Calculations on the Ba_Na defect in monoclinic NaFeO2 in C2/m (1 in 8) with PBEsol (remark: doubtful: the moment doesn't fit the electron count, so bands are partly filled on this k-mesh) yield a total spin magnetic moment of the cell of 0.538 μ_B and a maximum spin magnetic moment on a single atom of 3.877 μ_B.
Calculations on LaPd2Al2 in P4/nmm with revPBE (remark: doubtful: it includes the strain energy of another functional's geometry) yield an enthalpy of formation of -0.8 eV per atom.
With PET-MAD-S 1.6 (machine-learned potential), we obtain for orthorhombic SrPb in Cmcm an atomic volume of 37 Å³/atom. Measurements on it find a volume of 35.66 Å³/atom (diffraction).
With PET-MAD-S 1.6 (machine-learned potential), we obtain for Sr2CuO3 in Immm an atomic volume of 14 Å³/atom. Experiment gives it a volume of 14.54 Å³/atom (diffraction).
With PBE, we obtain for Mn3Co3As2P in P-6 a density of 7.787 g/cc, a mean nearest-neighbour (NN) spacing of 2.325 Å, an a-axis lattice constant of 6.017 Å, a unit cell dimension c of 3.554 Å, an average bond length from P to its 9 closest atoms of 2.385 Å and an average bond length from As to its 9 closest atoms of 2.458 Å.
With r2SCAN+D3(BJ), we obtain for a sheet of Ga2TeSe in R3m (1 layer) (remark: doubtful) an electron affinity (EA) of 3.6 eV.
With AM05, we obtain for the Mn_Ti defect (site 6 of 8) in trigonal Ti4AlCN2 in P3m1 (4.17% Mn) (remark: doubtful) a N(E) within ~0.4 eV of E_F of 0.406 states/eV per atom.
Calculations on rhombohedral Cd2PI in R3m with PBEsol yield a lowest optical-branch frequency at the BZ center (negative for an imaginary mode) of 33.80 cm⁻¹.
Calculations on trigonal AlB3N4 in P3m1 with PBE+D3 yield a calculated band gap E_g of 3.6 eV.
With SevenNet-0 (machine-learned potential), we obtain for monoclinic ordered Cd0.5Hg0.5GaAlTe4 in C2 a formation energy referenced to the I-4 phases of HgGaAlTe4 and CdGaAlTe4 of -0.227 meV/atom.
With PBE, we obtain for the V_Si[0] defect (next to 1 Ge and 3 Si) in triclinic Sn6Ge3Si5 in P1 (28-atom cell, from the pure elements) an energy of formation of 1.6 eV.
With revTPSS, we obtain for the (010) surface plane of monoclinic ordered GeS0.2Se0.4Te0.4 in Cm (6.0 Å film) (remark: doubtful: it includes the strain energy of another functional's geometry) a surface energy of 0.3 J/m².
Calculations on the V_Ti[0] defect in monoclinic TiS3 in P21/m (32-atom cell, Ti-rich) with LDA (remark: doubtful: it includes the strain energy of another functional's geometry) yield an energy of formation of 7.0 eV.
With PBEsol, we obtain for the (100) surface plane of tetragonal SrPtGe3 in I4mm (4.5 Å film) a N(E) within ~0.2 eV of E_F of 0.678 states/eV per atom.
Calculations on a neutral P vacancy (site 3 of 3) in Ta2Nb2AsP3 in Cm (24-atom cell) with r2SCAN yield a calculated energy separation between the highest filled and lowest empty states of 0.000 eV.
Calculations on a sheet of InGaSe2 in P3m1 (1 layer) with PBE+D3(BJ) yield a mean nearest-neighbour (NN) spacing of 2.571 Å, a thickness t measured between outermost atomic centres of 5.133 Å and an a-axis lattice constant of 3.886 Å.
With PBE0@PBE, we obtain for an ultrathin sheet of rhombohedral BiSbTe3 in R3m (2 layers) (remark: doubtful) an ionization energy of 5.1 eV.
Calculations on the (110) surface plane of chalcopyrite AgGaS2 in I-42d (8.0 Å film) with PBE yield an electron affinity (EA) of 4.2 eV.
With PBEsol, we obtain for the (001) surface plane of altaite (PbTe) (9.7 Å film) an electron affinity (EA) of 3.8 eV. In the lab, PbTe (Fm-3m) shows an electron affinity of 4.6 eV (photoemission).
Calculations on the (001) surface plane of monoclinic PtPdSe4 in P21/c (5.9 Å film) with PBE yield an ionization energy of 5.2 eV.
With PBE, we obtain for the (110) surface plane of cubic CdS in F-43m (4.1 Å film) an electron affinity (EA) of 3.9 eV. As measured, CdS (P63mc) has an electron affinity of 4.5 eV (approximate value).
With PBE, we obtain for the (010) surface plane of orthorhombic Ga3PAs2 in Imm2 (12.0 Å film) an electron affinity (EA) of 3.9 eV.
With LDA, we obtain for P substituting for Se (site 3 of 3) in InGa3Se3S in P3m1 (1 in 12) (remark: doubtful) a total spin magnetic moment of the cell of 0.000 μ_B and a maximum spin magnetic moment on a single atom of 0.000 μ_B.
Calculations on an ultrathin sheet of monoclinic CuBr2 in C2/m (2 layers) with PBE+D3(BJ) yield a mean nearest-neighbour (NN) spacing of 2.415 Å, a thickness t measured between outermost atomic centres of 8.845 Å and an average spacing between neighboring layers of 5.882 Å.